When a gallium atom occupying a germanium lattice site (Ga_Ge) in ZrPtGe (P6_3mc, no. 186) (1-in-12 replacement) is calculated with r2SCAN meta-GGA, the lattice constant a is 4.292 Å, the lattice constant c is 6.758 Å, the mean distance from the doped site to its 10 nearest neighbours is 2.833 Å and the change in volume per atom is -0.057 %. When K3Ag3As2 (R-3m, no. 166) is calculated with HSE06 hybrid DFT, the bulk modulus is 24 GPa. We ran WC on TiCo2Al (P4/mmm) and found that its density of states within about 0.4 eV of the Fermi level is 0.682 states/eV per atom, its spin polarisation near the Fermi level is 19.42 % and its largest spin moment on one atom is 0.452 μB. Measurements on TiCo2Al (Fm-3m) find an ordered moment of 0.35 μB (for Co). We ran HISS on a nanosheet of ZnMoO4 (C2/c, no. 15) (2 layers thick) and found that its calculated band gap is 4.86 eV. As measured, bulk ZnMoO4 (wolframite, P2/c) has a band gap of 3.22 eV. We ran r2SCAN+D3(BJ) on double perovskite Ba2CdTeO6 and found that its calculated widest gap near the Fermi level is 1.953 eV and its calculated gap between filled and empty levels is 1.953 eV. Measurements on Ba2CdTeO6 (I4/m) find a band gap of 3.3 eV (powder, diffuse reflectance). When a neutral selenium vacancy (V_Se) (site 4 of 6) in HfPt3S2Se6 (Cm, no. 8) (supercell size: 24 atoms) is calculated with rVV10 (remark: doubtful: it relaxed to a cell whose proportions differ from the given one's by over 8%), the density of states within about 0.4 eV of the Fermi level is 0.307 states/eV per atom. We ran r2SCAN meta-GGA on a neutral Fe vacancy in TiFe2Ga (Fm-3m) (32-atom cell) (remark: doubtful: the cell may not be fully relaxed) and found that its net spin moment of the cell is 19.73 μB and its largest spin moment on one atom is 2.467 μB. When Pb substituting for Cd in Cu2CdGeTe4 (I-42m) (1 in 5) is calculated with r2SCAN meta-GGA, the lattice constant a is 6.235 Å, the lattice constant c is 11.98 Å, the mean distance from the doped site to its 4 nearest neighbours is 3.084 Å and the change in volume per atom is 1.598 %. We ran r2SCAN meta-GGA on Nb2Pd2SiGe (Pmn2_1, no. 31) and found that its formation energy is -0.62 eV per atom. We ran r2SCAN meta-GGA on RhPdAu7 (Imm2, no. 44) and found that its density of states within about 0.4 eV of the Fermi level is 0.639 states/eV per atom and its energy of mixing from RhPd8 and RhAu8 in the I4/mmm structure is -26.03 meV/atom. We ran HISS on AlB2-type HfB2 (P6/mmm) and found that its density of states within about 0.4 eV of the Fermi level is 0.083 states/eV per atom. When a gold atom occupying a silicon lattice site (Au_Si) in Zn2SiO4-V (1-in-4 replacement) is calculated with r2SCAN meta-GGA, the substitution energy is 11.34 eV. We ran vdW-DF-cx on Cd substituting for In in Cu2In (Fd-3m) (1 in 8) (remark: doubtful: it includes the strain energy of another functional's geometry) and found that its substitution energy is 0.15 eV. When Si5Ge3SnC (Cm) is calculated with r2SCAN meta-GGA, the formation energy is 0.25 eV per atom. When a (111) slab of Rb2ReI6 (Fm-3m, no. 225) (13.0-Å-thick slab) is calculated with DFT-LDA (remark: not the ground state), the magnetic moment is 0.33 μB per atom. We ran DD-RSH-CAM on LiAlO2 (I41/amd) and found that its calculated widest gap near the Fermi level is 10.17 eV and its calculated gap between filled and empty levels is 10.17 eV. We ran optPBE-vdW on a (100) slab of Hf2ZrCN2 (Immm, no. 71) (9.7-Å-thick slab) and found that its density of states within about 0.2 eV of the Fermi level is 0.445 states/eV per atom. We ran PBEsol+DMFT on a gold atom occupying a copper lattice site (Au_Cu) in CuTa2O6 (Imm2, no. 44) (1-in-4 replacement) (remark: doubtful: the run may have ended in a false, metastable or unconverged electronic or spin state) and found that its largest lasting moment of a d shell in the paramagnet is 0.967 μB and its largest instantaneous moment of a d shell is 0.996 μB. When a neutral tellurium vacancy (V_Te) (site 1 of 2) in a sheet of Ta2Te2Se (pure-element reservoirs, 30-atom supercell) is calculated with DFT (PBEsol), the formation energy is 2.60 eV. When a (100) slab of Nb2RuSi2 (P4/mbm, no. 127) (6.1-Å-thick slab) is calculated with DFT (PBEsol), the work function is 4.43 eV. We ran DFT (PBEsol) on a (110) slab of LiPF6 (Fm-3m, no. 225) (12.9-Å-thick slab) and found that its calculated smallest direct gap is 7.027 eV. When a carbon atom occupying a phosphorus lattice site (C_P) (4-fold site) in RbKAuP (Amm2, no. 38) (1-in-8 replacement) is calculated with DFT (PBEsol), the net spin moment of the cell is 1 μB and the largest spin moment on one atom is 0.271 μB. When the (10-10) surface of hcp Ba (P63/mmc) (7.5 Å film) is calculated with HSE03, the calculated band gap is 0.00 eV. When bulk Ba (Im-3m) is measured, the band gap is 0 eV (a metal, no gap). When a (010) slab of Ba2CaTaO6 (C2/m, no. 12) (5.9-Å-thick slab) is calculated with r2SCAN meta-GGA, the work function is 5.26 eV.